Task: estimate the optB88-vdW result for Cl substituting for S in Hf2S in P63/mmc (1 in 8) (remark: doubtful: it includes the strain energy of another functional's geometry).
Answer: substitution energy 1.70 eV

Task: estimate the PBEsol result for the (11-20) surface of AlInO3 in R3c (5.2 Å film).
Answer: conduction band minimum below the vacuum level 4.83 eV

Task: estimate the PET-OMAD-S (machine-learned potential) result for AlGa2P3(100) surface in I-4m2, #119 (7.7-Å-thick slab).
Answer: surface energy 0.92 J/m^2

Q: What does r²SCAN give for SnTiSr2O6 in I4/m, #87?
A: The unit cell dimension a is 5.608 angstrom, the c-axis length is 8.040 angstrom, the ρ is 5.750 g/cm3, the avg. NN distance rNN is 2.103 angstrom and the shortest nearest-neighbor distance is 1.961 angstrom.

Q: What does PBE+D3(BJ) give for a sheet of 6R-PbI2 in R-3m (4 layers)?
A: The calculated lowest direct bandgap is 2.307 eV.
When PbI2 (P63mc) is measured, the optical gap is 2.58 eV (nanostructure, 3 layers, 3 nm, 4 K, exciton photoluminescence peak wavelength).

Task: estimate the PBEsol result for LuScY2O6 in Cm.
Answer: static dielectric constant 31.3

Q: What does PBE+D3(BJ) give for Zn2CaGe2(100) surface in P4/nmm, #129 (6.3-Å-thick slab) (remark: doubtful: it includes the strain energy of another functional's geometry)?
A: The surface energy is 1.10 J/m^2.

Task: estimate the r²SCAN result for SnCuAu2 in P4mm, #99.
Answer: density of states within about 0.2 eV of the Fermi energy 0.278 states/eV per atom and Fermi velocity averaged over the Fermi surface 9.993 10⁵ m/s

Q: What does PET-OMat-S (machine-learned potential) give for Pb3Hg2CdNi6 in P-6m2, #187?
A: The compression modulus is 91 GPa.

Q: What does LDA give for Si at the Al position in AlTlF4 in I4/mcm, #140 (1/4 substitution)?
A: The calculated widest DOS gap near the Fermi level EF is 3.519 eV and the calculated HOMO-LUMO gap is 0.000 eV.

Q: What does PBE give for TiBrCl(100) surface in P4/nmm, #129 (4.6-Å-thick slab)?
A: The conduction band minimum below the vacuum level is 3.24 eV.

Q: What does PBEsol give for a sheet of TiSTe (remark: doubtful)?
A: The work function is 5.10 eV.